mBEEF run on c-Zr3N4 (I-43d) finished: ΔEf = -1.67 eV atom⁻¹
HSE06 run on CdB2GeO6 (No. 148) finished: c13 = 95.77 GPa, c33 = 182.7 GPa, c44 = 47.05 GPa, Poisson's ratio from the Hill-averaged bulk and shear moduli = 0.301, longitudinal wave speed cL in a polycrystal = 7.100 km s⁻¹, S-wave velocity of the polycrystalline material = 3.788 km s⁻¹
r2SCAN run on Zn3SSeTe (No. 8), +2.25% shear deformation between [001] and [010] finished: strain-induced change in total energy = 1.505 meV/atom, σ_shear = 0.916 GPa
GAM run on IrNbW2 (No. 40) finished: ΔEf = -0.07 eV atom⁻¹
vdW-DF2 run on ilmenite NiTiO3 (remark: not the ground state) finished: net magnetic moment μ = 0.40 μB per atom; vs lab value: saturation moment per atom = 0.446 μB (in a saturating field, 1.5 K, pulsed-field magnetisation)
PET-OMat-S+D3(BJ) (machine-learned potential) run on HfK2I6 (No. 148) finished: mean atomic volume = 40.5 A^3/atom
vdW-DF3-opt1 run on bct Sn (I4/mmm) finished: mean atomic volume = 26.6 A^3/atom; vs lab value: volume = 29.51 Å³/atom (diffraction)
MACE-MPA-0 (machine-learned potential) run on GaTaHfC (No. 164) (remark: without LO-TO splitting) finished: highest phonon wavenumber at q = 0 (without LO–TO splitting) = 522 1/cm
BEEF-vdW run on Hf2ZrTeS4Se (Cm) finished: ΔEf = -1.45 eV atom⁻¹
PET-MAD-S 1.6 (machine-learned potential) run on Be6S5O (No. 157), (0001) biaxial strain, ε = +1.6% finished: strain-induced change in total energy = 5.379 meV/atom, mean in-plane normal stress in the tension-positive convention = 4.010 GPa
PBEsol run on GaMoTi2 (No. 123) finished: mean atomic volume = 15.3 A^3/atom
vdW-DF-cx run on AlWO4 (No. 65) finished: mean atomic volume = 10.0 A^3/atom; vs lab value: AlWO4 (C2/m): volume = 9.78 Å³/atom (diffraction)